First-principles data

formula & space group & system & method & remark & result & observed \\
\hline
rhombohedral GaSb$_{4}$P$_{2}$As$_{3}$ & R3m, rhombohedral & - & DFT-PBEsol & - & volume 30.6 Å³/atom & - \\
Rb2Ni2ZnO4 & C2/c & - & PBE+U & - & largest spin moment on one atom 1.770 μB & - \\
tetragonal ordered Hf$_{0.2}$Ti$_{0.8}$W & P4/mmm, tetragonal & - & DFT (LDA) & - & volume 15.6 Å³/atom & - \\
rhombohedral Pb$_{2}$BiI (lead bismuth iodide) & R$\bar{3}$m, rhombohedral & - & DFT-r2SCAN & - & shear modulus (Hill average) 16.10 GPa; Young's modulus (Hill average) 41.21 GPa; elastic constant C11 55.58 GPa; elastic constant C12 19.46 GPa; elastic constant C13 22.75 GPa; elastic constant C33 41.51 GPa & - \\
tetragonal Co$_{5}$PtCu intermetallic & I4mm, tetragonal & - & DFT-PBEsol & - & magnetic moment 1.21 μB/atom & - \\
ScU3Cu8Si8 & I4mm & - & HSE12s & - & magnetic moment 0.31 μB/atom & - \\
ZnTe (zinc telluride) & - & - & DFT-PBEsol & - & volume 27.9 Å³/atom & volume 28.08 Å³/atom (diffraction) \\
tetragonal CsKOsO$_{4}$ (cesium potassium osmium oxide) & I$\bar{4}$, tetragonal & - & DFT-HSE06 & - & formation energy -1.28 eV/atom & - \\
rhombohedral Mn$_{6}$Co$_{7}$ intermetallic & R$\bar{3}$m, rhombohedral & - & DFT-PBEsol & doubtful: the run may have ended in a false, metastable or unconverged electronic or spin state & volume 11.2 Å³/atom & - \\
cubic AgBC$_{4}$N$_{4}$ (silver tetracyanoborate) & P$\bar{4}$3m, cubic & - & TASK & doubtful & hole mass (harmonic mean over directions) 5.424 m_e & - \\
rhombohedral PdPbI$_{6}$ (palladium lead iodide) & R$\bar{3}$m, rhombohedral & +0.75% biaxial strain in the (0001) plane & DFT-PBEsol & doubtful: the average over energy may be far from the value at the Fermi level itself, and can even change the other way & density of states within about 0.2 eV of the Fermi level 0.442 states/eV per atom & - \\
tetragonal FePdAl$_{2}$ intermetallic & P4/mmm, tetragonal & - & SevenNet-0 (machine-learned potential) & - & volume 13.0 Å³/atom & - \\
tetragonal HfTaO$_{4}$ (hafnium tantalum oxide) & P$\bar{4}$2$_{1}$m, tetragonal & - & PET-OMat-S (machine-learned potential) & - & lowest optical phonon at the zone centre (negative if imaginary) 87.80 cm⁻¹ & - \\
Be2Hg3S4Se & Imm2 & - & DFT-HSE06 & - & formation energy -0.49 eV/atom & - \\
tetragonal ordered HgS$_{0.25}$Se$_{0.25}$Te$_{0.5}$ & I$\bar{4}$, tetragonal & +1.6% biaxial strain in the (100) plane & DFT-r2SCAN & - & calculated band gap 0.00 eV & - \\
monoclinic Pd$_{6}$MnNiS$_{8}$ (palladium manganese nickel sulfide) & P2/m, monoclinic & -0.5% uniaxial strain along [100] & DFT-HSE06 & - & calculated band gap 0.00 eV & - \\
ErPt3 & Pm-3m & - & DFT-r2SCAN & - & mean Fermi velocity 1.155 10⁵ m/s; spin polarisation near the Fermi level -74.86 %; largest spin moment on one atom 2.859 μB & - \\
MgNiGa & I4mm & - & PET-OMat-S (machine-learned potential) & - & volume 14.8 Å³/atom & - \\
tetragonal Pu$_{3}$Sn intermetallic & P4mm, tetragonal & +1% biaxial strain in the (100) plane & MACE-MPA-0 (machine-learned potential) & doubtful & energy relative to the unstrained cell 1.207 meV/atom; mean in-plane stress, positive in tension 0.736 GPa & - \\
tetragonal Zr$_{8}$C$_{4}$O & P$\bar{4}$m2, tetragonal & +1.5% biaxial strain in the (001) plane & rSCAN & - & density of states within about 0.4 eV of the Fermi level 0.507 states/eV per atom & - \\
tetragonal Gd$_{2}$MoO$_{2}$ (gadolinium molybdenum oxide) & I4/mmm, tetragonal & +2% uniaxial strain along [001], other dimensions held & DFT-HSE06 & - & largest spin moment on one atom 6.864 μB & - \\
Ta2MoFe & Fm-3m & - & DFT-PBEsol & - & volume 15.0 Å³/atom & - \\
monoclinic Hf$_{4}$N$_{3}$ (hafnium nitride) & C2/m, monoclinic & -3% biaxial strain in the (001) plane & SG4 & - & volume 12.4 Å³/atom & - \\
orthorhombic Ag$_{2}$FeSnS$_{4}$ (silver iron tin sulfide) & Fmm2, orthorhombic & -1% biaxial strain in the (001) plane & DFT-PBEsol & - & volume 21.7 Å³/atom & unstrained Ag2FeSnS4 (I-42m): volume 22.57 Å³/atom (diffraction) \\